Simulation summary

CuSmGe in P4/nmm was studied in PET-OMat-S (machine-learned potential) (remark: not the ground state), where its energy of formation equals -0.64 eV per atom. Within PBEsol+DMFT, Nb3TaRu4 in P4/mmm is found to have a largest lasting moment of a d shell in the paramagnet of 0.132 μB, a largest instantaneous moment of a d shell of 1.736 μB and a mass enhancement of the quasiparticles of 1.149. Within DFT (PBEsol), BiSr2I in R-3m is found to have an energy of formation of -1.33 eV per atom. Nb2Li2Se3S in P3m1 was studied in DFT (PBEsol), where its volume equals 17.1 Å³ per atom. InRu2Ta in Fm-3m (+2.25% shear strain between [110] and [001]) was studied in hybrid DFT (HSE06) (remark: doubtful), where its computed smallest direct gap equals 0.319 eV. Pb2HfNbO6 in Fm-3m was studied in DFT (r2SCAN), where its energy of formation equals -2.42 eV per atom. Cu3Ta in P6_3/mmc was studied in DFT (LDA) (remark: doubtful: it includes the strain energy of another functional's geometry), where its energy of formation equals 0.17 eV per atom. VSi2 in Fm-3m was studied in RPA@PBEsol (remark: doubtful: it includes the strain energy of another functional's geometry), where its energy relative to the P6422 structure equals 730.6 meV/atom. Bi5InEu2 in I4/mmm was studied in PET-OMat-S (machine-learned potential) (remark: not the ground state), where its volume equals 31.2 Å³ per atom. Within PET-OMAD-S (machine-learned potential), Hg4MgSeTe4 in Imm2 (remark: without LO-TO splitting) is found to have a top optical phonon of 262 cm⁻¹. rock-salt zinc oxide in Fm-3m (-1% uniaxial strain along [111]) was studied in DFT (r2SCAN), where its volume equals 9.7 Å³ per atom. As measured, unstrained ZnO (P63mc) has a volume of 11.90 Å³/atom (293 K, diffraction). Within hybrid DFT (HSE06), PdNi5 in P4/mmm (spins ferromagnetic) is found to have a density of states within about 0.2 eV of the Fermi level of 0.463 states/eV per atom, a spin polarisation near the Fermi level of -54.41 % and a largest spin moment on one atom of 1.054 μB. Within hybrid DFT (HSE06), AgAu3Sn in C2/c is found to have an energy of formation of -0.06 eV per atom. Ga2La in P6/mmm (+2% uniaxial strain along [1-100], other dimensions held) was studied in DFT (r2SCAN), where its density of states within about 0.2 eV of the Fermi level equals 0.460 states/eV per atom, its mean Fermi velocity equals 5.140 10⁵ m/s, its energy relative to the unstrained cell equals 4.792 meV/atom and its uniaxial stress, positive in tension equals 3.175 GPa. Within DFT (r2SCAN), PdTa4 in I4/m (at 7.5 GPa) is found to have a change in volume of -3.337 %. Within hybrid DFT (HSE06), Sc4In3N7 in I4mm is found to have a lattice constant a of 3.223 Å, a lattice constant c of 32.04 Å, a density of 6.212 g/cm³ and a mean distance to the nearest neighbour of 2.254 Å.